Simulation summary

| formula | symmetry | case | theory | result | observed |
|---|---|---|---|---|---|
| InAl3O6 | #146 | neutral O self-interstitial (O_i), 40-atom cell | HSE06@PBE | calculated widest gap near the Fermi level 4.786 eV; calculated gap between filled and empty levels 4.786 eV | - |
| CdZnSSe | #160 | - | HSE06@PBE | calculated widest gap near the Fermi level 2.130 eV; calculated gap between filled and empty levels 2.130 eV | Cd0.5Zn0.5S0.5Se0.5 (wurtzite, P63mc): band gap 2.45 eV (film, 300 K, optical transmission) |
| ilmenite-type MgGeO3 | R-3 | - | HSE06@PBE | calculated widest gap near the Fermi level 5.746 eV; calculated gap between filled and empty levels 5.746 eV | MgGeO3 (Pbca): optical gap 5.68 eV (polycrystal, 295 K, diffuse reflectance) |
| HfZr3O8 | #111 | neutral Zr vacancy defect (v_Zr) (site 1 of 2), 24-atom cell | HSE06@PBE | calculated widest gap near the Fermi level 3.230 eV; calculated gap between filled and empty levels 1.620 eV; net spin moment of the cell 4 μB; largest spin moment on one atom 0.410 μB | - |
| GaAl2As3 | P3m1 | Te substituting for As (next to 1 Al and 3 Ga), 1 in 12 | r2SCAN+D3(BJ) | calculated widest gap near the Fermi level 1.498 eV; calculated gap between filled and empty levels 0.000 eV | - |
| CdHgTe2 | #160 | neutral Te antisite on the Hg site (Te_Hg), 28-atom cell | PBEsol+D3(BJ) | calculated widest gap near the Fermi level 0.389 eV; calculated gap between filled and empty levels 0.389 eV | - |
| Ba3SrNb2O9 | #164 | - | HSE06 hybrid DFT | calculated widest gap near the Fermi level 4.327 eV; calculated gap between filled and empty levels 4.327 eV | - |
| cotunnite-type CaH2 | Pnma | - | B3LYP | calculated widest gap near the Fermi level 4.751 eV; calculated gap between filled and empty levels 4.751 eV | - |